Computed values

Compound	Space group	Case	Method	Remark	Result	observed
Sn3MgO4	-	sheet, -0.75% biaxial strain in its plane	PBE+D3(BJ)	-	theoretical band gap 2.68 eV	-
Ca3MgNi14	R3m	-	PBE	-	largest spin moment on one atom 0.460 μB	-
ordered ZnS0.5Se0.25Te0.25	P3m1, no. 156	P3m1 order with 10% unlike pairs	WC	doubtful: it includes the strain energy of another functional's geometry	energy relative to the P3m1 order with 20% unlike pairs 0.168 meV/atom	-
Heusler Ni2MnIn	-	-	PBEsol	-	density of states within about 0.2 eV of the Fermi level 0.665 states/eV per atom; mean Fermi velocity 4.684 10⁵ m/s; spin polarisation near the Fermi level -32.30 %; largest spin moment on one atom 3.463 μB	ordered moment = 3.7 μB (for Mn, 15 K, XMCD)
Au4 Cl1 N1	I-4m2, no. 119	-	PET-OMAD-S (machine-learned potential)	without LO-TO splitting	top optical phonon 471 cm-1	-
GeS (germanium monosulfide)	-	nanosheet	r2SCAN	-	hole mass (harmonic mean over directions) 0.635 m_e	-
L11 NiCu	R-3m	-1.5% uniaxial strain along [0001]	PBEsol	-	lattice constant a 2.483 Å; lattice constant c 12.02 Å; density 9.492 g/cm³; mean distance to the nearest neighbour 2.463 Å; shortest distance from Ni to its first shell of neighbours 2.463 Å; longest distance from Ni to its first shell of neighbours 2.483 Å	-
HgZn5S4Se2	Cm	+0.5% biaxial strain in the (001) plane	r2SCAN	-	volume 21.7 Å³/atom	-
ordered Sr0.5Ca0.5F2	R-3m, no. 166	-	PBEsol	-	lattice constant a 3.966 Å; lattice constant c 19.35 Å; density 3.849 g/cm³; mean distance to the nearest neighbour 2.378 Å	-
ordered In0.5Al0.5NO4	C2, no. 5	-	PBE	-	density 3.530 g/cm³; mean distance to the nearest neighbour 1.474 Å; lattice constant a 6.096 Å; lattice constant b 6.610 Å; lattice constant c 6.954 Å; β of the conventional cell 90.72 °	-
Al1 B3 N4	Imm2, no. 44	-	PBE+D3(BJ)	-	volume 10.3 Å³/atom	-
Al1 As1 Ga3 N3	Cm, no. 8	-	PBEsol	-	volume 13.5 Å³/atom	-
Zr2S3Te	P3m1	-	rev-vdW-DF2	-	density of states within about 0.2 eV of the Fermi level 0.540 states/eV per atom	-
zinc-blende GaN	F-43m	-	LDA	-	energy of formation -0.80 eV/atom	GaN (P63mc): formation enthalpy = -100 kJ/mol
Fe3Co2Al8	I-43m	-	PBE	-	energy of formation -0.29 eV/atom	-
beta-GaSe	P63/mmc	-	optB86b-vdW	-	theoretical smallest direct gap 0.759 eV	smallest direct gap = 1.97 eV (powder, diffuse reflectance)
ordered PtRuGe0.5Si1.5	Pm, no. 6	-	r2SCAN	-	theoretical band gap 0.00 eV	-
ordered In0.5Ga0.5AlO3	R3, no. 146	+0.8% biaxial strain in the (0001) plane	PET-OMat-S (machine-learned potential)	-	volume 10.2 Å³/atom	-
wurtzite InSb	P63mc	-	PET-OMAD-S (machine-learned potential)	-	volume 34.6 Å³/atom	InSb (F-43m): volume = 33.98 Å³/atom (diffraction)
InGaSe2	R3m	at 6 GPa	SevenNet-0+D3(BJ) (machine-learned potential)	without LO-TO splitting	top optical phonon 288 cm-1	-
Mg1 Pb1 S2	R3m, no. 160	at 3 GPa	LDA	-	theoretical band gap 0.91 eV	-
Ru2CoNiGe4	R-3m	-	PBEsol	-	volume 13.1 Å³/atom	-
cubic strontium titanate	-	+2.25% shear strain between [110] and [001]	vdW-DF-C09	-	energy relative to the unstrained cell 2.251 meV/atom; shear stress 2.704 GPa	-
Cr1 Cu1 S4 Ti1	Ima2, no. 46	-	PBE	doubtful: it includes the strain energy of another functional's geometry	energy of formation -0.90 eV/atom	-